compound  symmetry  functional  remark  result  lab value
ScNi₂BeZn₂ intermetallic  P6/mmm  DFT (r2SCAN)  -  bulk modulus 129 GPa  -
LiMn₆In₂Sn₄ intermetallic  Amm2  DFT (r2SCAN)  -  formation energy -0.09 eV/atom  -
rhodium telluride (Rh₃Te₂)  Cmcm  DFT-PBE  -  bulk modulus 149 GPa  -
Pb₂V₅O₂₀P₃  P1  r²SCAN+U  the magnetic order is undecided  largest atomic moment 0.74 μB; magnetisation 0.00 T; lead of parallel spins over the best other order -1 meV per magnetic atom  -
indium aluminum arsenide (InAl₄As₅)  Cc  hybrid DFT (HSE06)  -  calculated band gap 2.27 eV  -
gadolinium chromium boride (GdCrB₄)  Cmmm  DFT (r2SCAN)  -  formation energy -0.65 eV/atom  -
calcium gallium arsenide (Ca₅Ga₂As₆)  Pbam  r²SCAN+rVV10  -  bulk modulus 56 GPa  -
Ag₂SiP₂  I-42d  hybrid DFT (HSE06)  -  formation energy -0.14 eV/atom  -
potassium indium telluride (KInTe₂)  I4/mcm  r²SCANh  -  magnetic moment 0.00 μB/atom  -
La₂NiMnO₆ (lanthanum nickel manganite)  P2₁/c  r²SCAN+U fit to orders, mean field  -  mean-field Curie temperature by the fit to orders 383 K  -
TlInSe₂ (thallium indium diselenide)  I-4m2  r²SCAN+rVV10  -  density 6.91 g/cm³; cohesive energy 3.23 eV/atom  TlInSe2 (tetragonal, I4/mcm): density 7.18 g/cm³ (single crystal, 293 K)
BiO2  C2/c  r²SCAN+D4  -  volume 14.2 Å³/atom  volume 13.98 Å³/atom (diffraction)